Computed values

NiClI, 2D slab, biaxial strain ε∥ = -0.5% / vdW-DF2 / net moment: 0.7 μB/atom
Ru (Fm-3m) / GGA-PBE / elastic constant C44: 250.0 GPa / Poisson's ratio (Hill average): 0.244 / longitudinal speed of sound in a polycrystal: 6.796 km/s / transverse speed of sound in a polycrystal: 3.954 km/s / elastic Debye temperature: 544.4 K; vs experiment: Ru (P63/mmc): longitudinal speed of sound = 6728 m/s (polycrystal, 293 K); Ru (hcp, P63/mmc): Poisson's ratio = 0.251, transverse speed of sound = 3740 m/s; Ru (hexagonal, P63/mmc): Debye temperature = 600 K
FeAl2O4 (ferrous aluminate) (I41/amd) / PBE+U / energy of formation: -2.9 eV/atom; vs experiment: FeAl2O4 (Fd-3m): formation enthalpy = -1969 kJ/mol, or -2.916 eV/atom (298 K)
Cr2O3 (R-3c), -1.5% uniaxial strain along [0001] / GGA-PBEsol / calculated smallest direct gap: 1.514 eV; vs experiment: Cr2O3 (corundum, R-3c): smallest direct gap = 3.2 eV (film, 300 K, UV-Vis-IR absorption)
Bi4AsO4I (C2/m) / MACE-MPA-0 (machine-learned potential) / energy of formation: -1.0 eV/atom
RuCr2O6 (P42/mnm) / PBE+U / largest spin moment on one atom: 2.790 μB
CsCl-type GdRh, at p = 4 GPa / r²SCAN (remark: doubtful) / density of states within about 0.2 eV of the Fermi level: 0.449 states/eV per atom / mean Fermi velocity: 4.727 10⁵ m/s
CaZn3O4 (Amm2) / MACE-MPA-0 (machine-learned potential) / volume: 14 Å³/atom
HfCl4 (hafnium(IV) chloride) (P2/c), biaxial ε∥ = -0.75%, (001) plane / PBE+D3(BJ) / lattice constant a: 6.259 Å / lattice constant b: 7.332 Å / lattice constant c: 6.182 Å / density: 3.944 g/cm³ / mean distance to the nearest neighbour: 2.376 Å / shortest distance from Cl to its first shell of neighbours: 2.308 Å; vs experiment: HfCl4 (P2/c): a = 6.327, b = 7.377, c = 6.2 Å (diffraction, on the paper's own axes); unstrained HfCl4 (P2/c): density = 3.9 g/cm³
ordered PtS0.75SeTe0.25 (Pm), +2% (001) biaxial strain, out-of-plane dimension fixed / rev-vdW-DF2 / energy relative to the unstrained cell: 6.883 meV/atom / mean in-plane stress, positive in tension: 2.553 GPa
HgV2P4O14 (P-1), biaxial ε∥ = -2%, (010) plane / GGA-PBE (remark: doubtful) / volume: 13 Å³/atom; vs experiment: unstrained HgV2P4O14 (P-1): volume = 12.29 Å³/atom (diffraction)
NaLiMn3O6 (C2), +2% uniaxial strain along [100] / CHGNet 0.3.0 (machine-learned potential) / volume: 11 Å³/atom